Computed values

We ran MACE-MPA-0 (machine-learned potential) on Lu$_4$Ir$_2$AgAuC$_2$ (I4/mmm) and found that its V/N is 18.2 Å³ per atom.
When calcium silicon nitride (I$\bar{4}$2d) (at a pressure of 15 GPa) is calculated with r²SCAN, the V/N is 10.9 Å³ per atom. Experimentally, CaSiN2 (Pbca) at ambient pressure has a volume of 12.11 Å³/atom (150 K, diffraction).
We ran PET-MAD-S 1.6 (machine-learned potential) on In3Al2P3As2 (Imm2) (-1% biaxial strain in the (001) plane) and found that its V/N is 24.3 Å³ per atom.
When germanium(IV) selenide (I$\bar{4}$2d) (ε$_{biax}$ = +3% in the (110) plane) is calculated with PET-MAD-S 1.6 (machine-learned potential), the V/N is 29.0 Å³ per atom.
We ran MS2 on Ga$_2$BP$_3$ (P3m1) and found that its V/N is 17.6 Å³ per atom.
When SrCaLa$_2$Cu (P4/mmm) is calculated with GGA-PBEsol, the V/N is 36.8 Å³ per atom.
We ran SevenNet-l3i5 (machine-learned potential) on AlInPSb (Cm) and found that its V/N is 27.9 Å³ per atom.
When KLuO$_2$ (R$\bar{3}$m) is calculated with GGA-PBEsol, the V/N is 15.1 Å³ per atom.
When ordered ZnSn$_{0.75}$Ge$_{0.25}$N$_2$ (P1) (at a pressure of 15 GPa) is calculated with r²SCAN, the V/N is 11.9 Å³ per atom.
When lithium metagallate (I4$_1$/amd) is calculated with LDA, the V/N is 8.6 Å³ per atom. Experimentally, LiGaO2 (Pna21) has a volume of 10.75 Å³/atom (diffraction).
We ran HSE on LaFeRhSi$_2$ (F222) and found that its V/N is 16.8 Å³ per atom.
We ran SevenNet-0 (machine-learned potential) on Ag$_2$In (Cmcm) (ε$_{biax}$ = +0.75% in the (001) plane) and found that its V/N is 19.7 Å³ per atom.
When Pb5Se3Te2 (Immm) (at 4 GPa) is calculated with r²SCAN, the V/N is 29.4 Å³ per atom.
When CsCaP (P4/nmm) (ε$_{biax}$ = +0.5% in the (001) plane) is calculated with GGA-PBEsol, the V/N is 33.6 Å³ per atom.
We ran r²SCAN on Sr$_2$Li$_2$HfSe$_5$ (C2/m) (ε$_{biax}$ = -0.5% in the (001) plane) and found that its V/N is 24.4 Å³ per atom.
When ordered In$_{0.5}$Ga$_{0.5}$As (P3m1) is calculated with GGA-PBEsol, the V/N is 25.4 Å³ per atom.
When NaLiH$_4$O$_2$BrI (Pm) (at a pressure of 8 GPa) is calculated with CHGNet 0.3.0 (machine-learned potential), the V/N is 12.4 Å³ per atom.
When Nb$_5$Ir (Cmmm) is calculated with r2SCAN+SOC, the V/N is 17.2 Å³ per atom.
We ran r²SCAN on SiGeN2O (P1) (-0.75% biaxial strain in the (001) plane) and found that its V/N is 12.1 Å³ per atom.
We ran PET-MAD-S 1.6 (machine-learned potential) on ordered Cd$_{0.8}$Zn$_{0.2}$S$_{0.2}$Te$_{0.8}$ (R3m) (ε$_{biax}$ = -1% in the (11$\bar{2}$0) plane) and found that its V/N is 31.4 Å³ per atom.
When BaAl2O4 (I41/a) is calculated with SevenNet-l3i5 (machine-learned potential), the V/N is 13.7 Å³ per atom. Experiment gives BaAl2O4 (P6322) a volume of 14.82 Å³/atom (diffraction).
When Hg$_3$HfTi$_2$N$_6$ (C2/m) is calculated with GGA-PBEsol, the V/N is 13.4 Å³ per atom.
When LaTi$_2$Ga$_2$ (I4/mmm) is calculated with r2SCAN+rVV10, the V/N is 21.2 Å³ per atom.
We ran r2SCAN+rVV10 on Y2AgGe (Amm2) and found that its V/N is 23.9 Å³ per atom.